ZnY$_2$Ge$_3$ in P$\bar{6}$m2 by r2SCAN meta-GGA => atomic volume 21 A^3/atom
B5N4Sb in I-4 by r2SCAN meta-GGA => calculated density 4.807 g/cm³, average nearest-neighbor distance 1.655 Å, unit-cell edge length a 6.343 Å, unit-cell parameter c 3.981 Å, mean distance between the antimony site and the 4 closest atoms 2.051 Å
Al$_3$GaInSb$_5$ in Imm2 by PET-OMat-S (machine-learned potential) => modulus of rigidity (Hill average) 25.16 GPa, Hill-averaged Young's modulus 63.51 GPa, Hill-averaged Poisson ratio 0.262, empirically predicted hardness H$_V$ 3.799 GPa, longitudinal sound velocity v$_l$ (polycrystalline) 4.106 km s⁻¹, transverse wave speed c$_T$ in a polycrystalline solid 2.331 km s⁻¹
NiRhSc$_2$ in P4/mmm, in the unit cell of Sc$_2$RhPd by DFT-LDA => electronic density of states near the Fermi level (within about 0.2 eV) 0.511 states/eV per atom, mean Fermi velocity ⟨v$_F$⟩ 4.975 10⁵ m/s
MgZnO2 in P-3m1, +0.5% uniaxial strain along [0001] by rigid-ion Morse (force field) => E$_{strained}$ − E$_{unstrained}$ 0.204 meV per atom, uniaxial stress σ (positive in tension) 1.416 GPa
α-SnSe, -1.6% [100] uniaxial strain by SCAN => calculated smallest valence-to-conduction band gap at the same k-point 1.109 eV [experiment: unstrained SnSe (orthorhombic layered Pmcn, Pnma): smallest direct gap = 1.05 eV (300 K, polarised white-light reflection/transmission)]
YCsSSe in R3m by PET-OMAD-S (machine-learned potential) => elastic tensor component C$_{44}$ 23.99 GPa, Hill-averaged Poisson ratio 0.244, longitudinal sound velocity v$_l$ (polycrystalline) 3.991 km s⁻¹, transverse wave speed c$_T$ in a polycrystalline solid 2.324 km s⁻¹, θ$_D$ from the mean sound velocity 248.4 K
Ca2AgCd in P4/mmm by PET-OMat-S (machine-learned potential) => bulk modulus 33 GPa
Cu$_2$LiSr in R$\bar{3}$m by r²SCAN+SOC => mean Fermi velocity ⟨v$_F$⟩ 6.229 10⁵ m/s
MnZr$_2$Ta in Immm, in the unit cell of TaNb$_2$Mn by DFT (PBEsol) => electronic density of states near the Fermi level (within about 0.2 eV) 0.954 states/eV per atom, mean Fermi velocity ⟨v$_F$⟩ 3.687 10⁵ m/s
CdSiN2 in I-42d, at 4 GPa by DFT (PBEsol) => atomic volume 12 A^3/atom
B2 NiAl in Pm-3m, +2% uniaxial strain along [110], other dimensions held by DFT (PBEsol) => electronic density of states near the Fermi level (within about 0.2 eV) 0.423 states/eV per atom, mean Fermi velocity ⟨v$_F$⟩ 6.901 10⁵ m/s, E$_{strained}$ − E$_{unstrained}$ 4.640 meV per atom, uniaxial stress σ (positive in tension) 6.118 GPa